Calculated properties

Calculations on monoclinic CuGaW2O8 (space group P2) (-3.6% axial strain in the [001] direction) with DFT (PBE) yield a computed direct gap E_g,dir of 0.778 eV.
Calculations on orthorhombic W2MoSi6 (space group C222) (-2.4% (010) biaxial strain) with HSEsol yield a computed direct gap E_g,dir of 0.827 eV.
Calculations on tetragonal InSc2GaN4 (space group I-4m2) (+3% shear deformation between [100] and [001]) with DFT-LDA yield a computed direct gap E_g,dir of 1.525 eV.
Calculations on monoclinic Sn4SSeTe2 (space group Pm) with GW (G₀W₀@PBE) yield a computed direct gap E_g,dir of 1.177 eV.
Calculations on rhombohedral HTaO3 (space group R-3) with DFT-LDA yield a computed direct gap E_g,dir of 3.021 eV.
With GW (G₀W₀@PBE), we obtain for HfSnS2Se2 (space group P3m1) (-3% biaxial strain in the (0001) plane) a computed direct gap E_g,dir of 1.654 eV.
Calculations on monoclinic BNT (space group C2/m) with DFT (PBE) yield a computed direct gap E_g,dir of 2.881 eV. Experimentally, Bi0.5Na0.5TiO3 (rhombohedral perovskite, R3c) has a band gap of 3.07 eV (powder, UV-vis absorption).
Calculations on elpasolite (dipotassium sodium aluminum hexafluoride) ((110) in-plane biaxial strain of +3%, no out-of-plane cell relaxation) with HSE06@PBE yield a computed direct gap E_g,dir of 8.996 eV.
Calculations on tetragonal Hf2GeSiO8 (space group I-4) with HSE06@PBE yield a computed direct gap E_g,dir of 6.727 eV.
Calculations on cubic Ba2BiTaO6 (-0.8% (001) biaxial strain) with DFT (PBE) yield a computed direct gap E_g,dir of 2.654 eV. Measurements on Ba2BiTaO6 (R-3) find a band gap of 3.2 eV (film, 40 nm, optical absorption).
Calculations on rhombohedral dibismuth tritelluride (space group R-3m) ((0001) in-plane biaxial strain of +2.4%, no out-of-plane cell relaxation) with HSE06@PBE yield a computed direct gap E_g,dir of 0.498 eV. As measured, unstrained Bi2Te3 (R-3m) has a smallest direct gap of 0.18 eV.
Calculations on GaS (space group P63mc) (on the lattice of GaSe) with HSE06@PBE yield a computed direct gap E_g,dir of 1.623 eV. As measured, unstrained GaS (P63/mmc) has a smallest direct gap of 3.05 eV.